First-principles data

Compound	Symmetry	System	Method	Remark	Result	observed
Ge3Ni2Pt4	#38	-	PET-OMat-S (machine-learned potential)	without LO-TO splitting	highest optical phonon frequency at Γ 270 1/cm	-
Al3Mg	#65	-1.5% (001) biaxial strain	PBE+D4	-	cell volume per atom 17.0 Å3/atom	-
NaNbWO6	R3	-	PBE	-	cell volume per atom 13.2 Å3/atom	-
AlBN4Y2	#8	under an applied pressure of 5 GPa	r2SCAN	-	maximum distance from Y to its first-shell neighbors 2.809 Å; (V − V_0)/V_0 -4.616 %	-
AuBiIP	#160	-	PET-OMat-S (machine-learned potential)	doubtful: it relaxed to a cell whose proportions differ from the given one's by over 8%	cell volume per atom 31.7 Å3/atom	-
aluminum vanadate	#119	+0.5% (100) biaxial strain	PBE0	-	theoretical electronic band gap 2.36 eV	-
Hf2SnSiO8	Cmm2	-	HSE06	-	theoretical minimum vertical band gap 4.430 eV	-
tetragonal perovskite barium titanate	-	-	SevenNet-0+D3(BJ) (machine-learned potential)	-	cell volume per atom 13.1 Å3/atom	volume = 12.86 Å³/atom (diffraction)
GeSi4Sn3	#8	+1.2% (001) biaxial strain	r2SCAN	-	density of electronic states g(E) within roughly 0.2 eV on either side of the Fermi level 0.015 states/eV per atom; strain energy 2.675 meV atom⁻¹; average of the two in-plane principal stresses (tension taken as positive) 1.371 GPa	-
Hf3O8Zr	#115	+1% (100) biaxial strain	PBE	-	cell volume per atom 11.4 Å3/atom	-
α-silicon nitride	-	+0.5% (0001) biaxial strain	PBE	-	theoretical electronic band gap 4.56 eV	unstrained Si3N4 (P31c): optical gap = 5.6 eV (powder, diffuse reflectance edge)
C2HfSi	#156	-	PBEsol	-	electron band mass 0.34 mₑ	-
SiGe	P3m1	+0.75% biaxial strain in the (0001) plane	PBEsol	-	relative change in the (0001) interplanar spacing -0.309 %	-
silicon carbide	#186	+1.6% (0001) biaxial strain	MS2	doubtful: the result may have an error that comes from the set-up or the analysis	electron band mass 0.47 mₑ	unstrained SiC (phase not stated): electron mass = 0.6 m_e
Zr3SSe5	P3m1	-	SevenNet-0 (machine-learned potential)	doubtful: it includes the strain energy of another functional's geometry	formation energy per atom -1.35 eV per atom	-
GaN3Sc2	#71	+3.6% strain along [100], no Poisson relaxation	PBEsol	-	strain energy 17.61 meV atom⁻¹; uniaxial normal stress (compression negative) 14.39 GPa	-